Computed values

MACE-MPA-0 (machine-learned potential) gives Ni5Ag [No. 123] (with the lattice vectors of Ni5Cu) (remark: without LO-TO splitting) a top zone-centre optical mode of 305 cm^-1.
HSE predicts that Cu3Al [No. 139] (remark: without LO-TO splitting) has a top zone-centre optical mode of 278 cm^-1.
MACE-MPA-0 (machine-learned potential) predicts that LaNiSn2Ge [I4mm] (remark: without LO-TO splitting) has a top zone-centre optical mode of 243 cm^-1.
PBE0+SOC gives BiGaF6 [No. 148] (remark: without LO-TO splitting) a top zone-centre optical mode of 602 cm^-1.
r²SCAN gives Cs2HgF5 [No. 123] (remark: without LO-TO splitting) a top zone-centre optical mode of 431 cm^-1.
r²SCAN gives CsLaTe2O8 [No. 164] (remark: without LO-TO splitting) a top zone-centre optical mode of 874 cm^-1.
r²SCAN predicts that RbKSe5 [No. 8] (remark: without LO-TO splitting) has a top zone-centre optical mode of 263 cm^-1.
HSE gives Cu3ZnAl2 [No. 123] (remark: without LO-TO splitting) a top zone-centre optical mode of 313 cm^-1.
PET-OMat-S (machine-learned potential) predicts that AgCuZn4 [No. 12] (remark: without LO-TO splitting) has a top zone-centre optical mode of 197 cm^-1.
PET-OMat-S (machine-learned potential) predicts that BaRuAs [No. 129] (remark: without LO-TO splitting) has a top zone-centre optical mode of 255 cm^-1.
As measured, BAs (zinc blende, F-43m) at ambient pressure has a highest zone-centre phonon of 698 cm⁻¹ (single crystal, 294 K, Raman spectroscopy). AM05 gives cubic BAs [F-43m] (at 3 GPa) (remark: without LO-TO splitting) a top zone-centre optical mode of 708 cm^-1.
HSE06+D3(BJ) gives Zn6Te5S [No. 8] ((001) biaxial strain, ε = +2%) (remark: without LO-TO splitting) a top zone-centre optical mode of 275 cm^-1.
PET-OMAD-S (machine-learned potential) predicts that CdBe2STe2 [No. 21] (remark: without LO-TO splitting) has a top zone-centre optical mode of 477 cm^-1.
GGA-PBEsol gives Ga4C3 [No. 166] (remark: without LO-TO splitting) a top zone-centre optical mode of 673 cm^-1.
GGA-PBEsol predicts that ScCu2AlO4 [No. 164] (remark: without LO-TO splitting) has a top zone-centre optical mode of 759 cm^-1.
PET-OMAD-S (machine-learned potential) gives HfZrRu2Bi2 [No. 115] (remark: without LO-TO splitting) a top zone-centre optical mode of 185 cm^-1.